Simulation summary

As measured, BeTe (F-43m) has a smallest direct gap of 4.1 eV (298 K). wurtzite BeTe (P6₃mc) was studied in PBEsol+D3, where its calculated smallest valence-to-conduction band gap at the same k-point equals 3.362 eV.
MgZnSn2O6 (R3) was studied in HSE06@PBE, where its calculated smallest valence-to-conduction band gap at the same k-point equals 3.874 eV.
TiSi₃O₈ (Cmmm) was studied in HSEsol, where its calculated smallest valence-to-conduction band gap at the same k-point equals 3.497 eV.
Measurements on Ti2O3 (R-3c) find a volume of 10.44 Å³/atom (diffraction). alpha-Ti₂O₃ was studied in PBE, where its atomic volume equals 11 A^3/atom.
Within PBE, Hf₃NbN₄ (P4/mmm) is found to have a volumetric mass density of 12.34 g/cc, an average distance from each atom to its closest neighbor of 2.224 Å, a lattice parameter a of 3.190 Å, a length of lattice vector c of 9.050 Å and an average Hf-site bond length (6 nearest neighbors) of 2.257 Å.
Within MACE-MPA-0 (machine-learned potential), HfSnSi₂O₈ (Immm) is found to have an atomic volume of 10 A^3/atom.
AgLiCu₂Te₂ (P3̄m1) was studied in PBEsol, where its atomic volume equals 19 A^3/atom.
MoSi₇C₈ (R3m) (ε_[0001] = -0.5%, uniaxial) was studied in GFN1-xTB (tight binding), where its calculated bandgap equals 0.0 eV.
Si₈C₅Ge₃ (Pm) (5 GPa) was studied in PW91, where its average DOS within approximately ±0.4 eV of the Fermi level equals 0.180 states/eV per atom.
In the lab, InN (P63mc) shows a formation enthalpy of -4.8 kcal/mol (298 K). Within PBEsol, InN is found to have an enthalpy of formation of 0.0 eV/atom.
Cu₂InAlO₄ (C2/m) was studied in PBEsol, where its atomic volume equals 12 A^3/atom.
Within LDA, MgSnO₃ (R32) (ε_[112̄0] = -1.2%, uniaxial) is found to have a calculated smallest valence-to-conduction band gap at the same k-point of 2.465 eV.
K₂TaNbO₆ (Pmm2) was studied in SevenNet-0 (machine-learned potential), where its enthalpy of formation equals -2.6 eV/atom.
InAl₅As₂Sb₄ (P3m1) (same cell size and shape as InGa₅As₂Sb₄) was studied in r²SCAN, where its average distance from each atom to its closest neighbor equals 2.571 Å and its average Al-site bond length (4 nearest neighbors) equals 2.615 Å.
LaIr5 (P6/mmm) (on the lattice of LaNi5) was studied in PW91, where its average DOS within approximately ±0.2 eV of the Fermi level equals 0.975 states/eV per atom.
Within PBEsol, Fe₂CoNi (Cmmm) is found to have an atomic volume of 11 A^3/atom.
Within revTPSS, Hf2NiCu (Amm2) is found to have an average DOS within approximately ±0.2 eV of the Fermi level of 0.980 states/eV per atom and a ⟨vF⟩ of 2.195 10⁵ m/s.
Mo₂S₃Te (Imm2) was studied in MACE-MPA-0+D3(BJ) (machine-learned potential), where its B0 equals 64 GPa.
Pb₂Cd₂SnS₅ (R3m) was studied in TPSS, where its directional harmonic mean hole mass ⟨1/mh*⟩⁻¹ equals 0.353 m_e.
Within HSE06, cubic perovskite PbTiO₃ (initial space group: Pm-3m) is found to have a calculated smallest valence-to-conduction band gap at the same k-point of 2.757 eV.
Within PBE+U, V₂RhO₅ (Cmcm) is found to have a lattice parameter a of 3.856 Å, a b of 9.878 Å and a length of lattice vector c of 10.06 Å.
Within PBE, CuO (P4₂/mmc) (+2% [110] uniaxial strain, lateral dimensions fixed) is found to have a calculated bandgap of 0.0 eV.
SnGe (P3m1) was studied in PBE, where its atomic volume equals 24 A^3/atom.
PdNiGe₂ (P2₁/m) (+1% biaxial (001) strain at constant perpendicular cell length) was studied in PBE, where its average distance from each atom to its closest neighbor equals 2.432 Å, its shortest Ni–neighbor distance in the first coordination shell equals 2.370 Å and its d_max from Ni to its first coordination shell equals 2.952 Å.
In the lab, HfO2 (monoclinic, P21/c) at ambient pressure shows a band gap of 5.7 eV. Within GW (G₀W₀@PBE), monoclinic HfO₂ (P2₁/c) (9 GPa) is found to have a calculated bandgap of 6.1 eV.
Within SevenNet-l3i5 (machine-learned potential), RbCuSe (F4̄3m) is found to have an atomic volume of 29 A^3/atom.
Within r²SCAN, K2NiO2 (I4/mmm) is found to have a magnetic moment of 0.4 Bohr magnetons per atom.
Experiment gives unstrained ScN (Fm-3m) a volume of 10.94 Å³/atom (diffraction). rock-salt ScN (Fm3̄m) (ε_biax = +2% in the (001) plane) was studied in PBEsol, where its atomic volume equals 12 A^3/atom.
Within PBE, BiRuLa₂O₆ (R3) is found to have an atomic volume of 15 A^3/atom.
Within PBE, Mg₂AsCl (P3m1) is found to have an enthalpy of formation of -1.0 eV/atom.
Within PBEsol, FeMoSi2 (P21) is found to have a magnetic moment of 0.1 Bohr magnetons per atom.
Experiment gives Nb2O5 (P2/m) a band gap of 3.1 eV (monoclinic, powder, diffuse reflectance spectroscopy). Within PBE0@PBE, Nb₂O₅ (P2/m) is found to have a calculated bandgap of 4.2 eV.